Computed values

rock-salt RbCl (space group Fm-3m)
functional: revPBE
formation energy from the elements: -1.9 eV/atom
experimental value: formation enthalpy = -435.4 kJ/mol (B1, 298.15 K)

chalcopyrite cadmium silicon arsenide
functional: DFT (LDA)
high-frequency dielectric constant: 13.7
experimental value: electronic permittivity = 11.6 (in the basal plane)

cubic La2O3 (space group Ia-3)
functional: DFT-PBEsol
unit-cell edge length a: 11.281 Å
experimental value: a = 11.42 Å (cubic, Mn2O3 type)

karrooite (magnesium dititanate)
functional: DFT-PBE
theoretical band-gap energy: 2.8 eV
experimental value: band gap = 3.4 eV (pseudobrookite)

nickel orthotellurate (space group R3, rhombohedral)
functional: DFT-r2SCAN
mean atomic volume: 10 Å³/atom
experimental value: volume = 10.34 Å³/atom (diffraction)

sodium telluride (space group Fm-3m, cubic)
functional: B3LYP
formation energy from the elements: -1.2 eV/atom
experimental value: formation enthalpy = -349.4 kJ/mol (298 K)

Bi2I4O13 (space group P212121)
functional: r2SCAN0
unit-cell edge length a: 5.751 Å
lattice parameter b: 12.330 Å
lattice parameter c: 16.800 Å
experimental value: a = 5.683, b = 12.394, c = 16.849 Å (163 K, diffraction, on the paper's own axes)

delafossite CoPdO2 (space group R-3m)
functional: DFT-r2SCAN
unit-cell edge length a: 2.827 Å
lattice parameter c: 17.752 Å
experimental value: a = 2.83, c = 17.73 Å (3R delafossite, 300 K)

dimolybdenum trisulfide (space group P2_1/m, monoclinic)
functional: r2SCAN+rVV10
formation energy from the elements: -0.8 eV/atom
experimental value: formation enthalpy = -98 kcal/mol (298 K)

Bi2Fe4O9 (space group Pbam)
functional: vdW-DF-cx
mean atomic volume: 13 Å³/atom
experimental value: volume = 13.43 Å³/atom (diffraction)

B2 TmCd
functional: MS2
unit-cell edge length a: 3.642 Å
experimental value: a = 3.663 Å (CsCl type, 298 K)

perite PbBiO2Cl, at the r2SCAN geometry
functional: G₀W₀@PBE
theoretical E_g (direct): 3.28 eV
experimental value: optical gap = 2.45 eV (at an unstated temperature, by diffuse reflectance, on a powder)

cubic barium titanium oxide
functional: DFT-r2SCAN
theoretical band-gap energy: 2.2 eV
experimental value: band gap = 3.41 eV (thermal gap from high-temperature equilibrium conductivity (above 600 C), conductivity minimum vs PO2)

rhombohedral CsGeCl3 (space group R3m), on the r2SCAN+rVV10 structure
functional: HSE06 with spin-orbit coupling
theoretical E_g (direct): 2.35 eV

chalcopyrite zinc tin phosphide (space group I-42d, tetragonal)
functional: revPBE+D3
B_0: 75 GPa
experimental value: bulk modulus = 69.4 GPa (chalcopyrite, 298 K)

tantalum trichloride (space group C2/m, monoclinic)
functional: HSE06, corrected for spin-orbit coupling
theoretical band-gap energy: 1.4 eV